Computed values

r²SCAN+D3(BJ)-ATM predicts that F₅KORb₂Zr [I4mm] (remark: without LO-TO splitting) has an ω_max(Γ) of 773 cm-1.

PET-OMAD-S (machine-learned potential) gives Al₃In₂Sb₅ [I-4m2] a Voigt–Reuss–Hill shear modulus of 24.19 GPa, a VRH Young's modulus of 61.61 GPa, an elastic constant C11 of 83.06 GPa, an elastic constant C12 of 17.14 GPa, an elastic constant C13 of 35.32 GPa and an elastic constant C33 of 66.72 GPa.

MS-PBEl gives AlAsO4 [I-4] (+1% biaxial strain in the (001) plane) a strain energy E_s of 0.153 meV/atom and an average in-plane stress (σ_xx + σ_yy)/2 (tensile > 0) of 0.358 GPa.

PBEsol+DMFT predicts that Cu2Sb-type manganese aluminum germanide (under biaxial strain of -1% in the (110) plane) has a maximum dynamically screened moment of a d shell in the paramagnetic state of 2.038 Bohr magnetons and an instantaneous d-shell moment (maximum over sites) of 2.636 Bohr magnetons.

AM05 gives CdInRh₂ [P4/mmm] a lowest optical phonon frequency at Γ (imaginary shown as negative) of 136.3 cm-1.

DFT-PBEsol predicts that cubic spinel Ge₂N₄Si (under biaxial strain of +1% in the (111) plane) has a lowest optical phonon frequency at Γ (imaginary shown as negative) of 139.8 cm-1, a Tr(κ_L)/3 at room temperature of 41.75 W/(m K), a phonon thermal conductivity κ_ph in the plane normal to c at room temperature of 41.25 W/(m K), a lattice contribution to the c-axis thermal conductivity at room temperature of 42.75 W/(m K) and a mean phonon thermal conductivity κ_ph at room temperature, excluding phonon-isotope scattering of 44.11 W/(m K).

DFT-PBEsol predicts that FeMnRu₄V₂ [I4/mmm] has an elastic constant C13 of 229.9 GPa, an elastic constant C33 of 333.2 GPa, an elastic constant C44 of 153.4 GPa, a largest atomic spin magnetic moment of 3.008 Bohr magnetons, a VRH Poisson's ratio of 0.321 and a longitudinal wave velocity of the polycrystalline aggregate of 6.306 km/s.

DFT (r2SCAN) predicts that infinite-layer SrCuO2 [P4/mmm] (remark: without LO-TO splitting) has an ω_max(Γ) of 517 cm-1. Experiment gives SrCuO2 (Cmcm) a highest zone-centre phonon of 580 cm⁻¹ (single crystal, polarized far-infrared reflectivity fit).

DFT-PBEsol gives MgF2 [Pa-3] an atomic volume of 10.0 Å3/atom. Experiment gives MgF2 (P42/mnm) a volume of 10.87 Å³/atom (diffraction).

DFT (r2SCAN) predicts that NaTe₂Tl [R-3m] has a computed band gap of 0.00 eV.

PET-OMat-S (machine-learned potential) predicts that KNa2Sb [Fm-3m] has an atomic volume of 29.8 Å3/atom.

vdW-DF-cx predicts that AsBe₂Cs₂P [P-6m2] has an atomic volume of 24.8 Å3/atom.

hybrid DFT (HSE06) predicts that Cd4SnS5 [I4/mmm] has an average DOS within approximately ±0.2 eV of the Fermi level of 0.067 states/eV per atom.

hybrid DFT (HSE06) gives MgBe2As2 [P-3m1] a computed band gap of 0.97 eV.

DFT (r2SCAN) gives Cd₂PbS₂Te [Imm2] an electron band mass of 0.37 m₀.

DFT-PBEsol gives K₂MgSTe₂Zn [Cm] (in the K₂ZnCdSTe₂ lattice) a static dielectric constant κ of 10.4.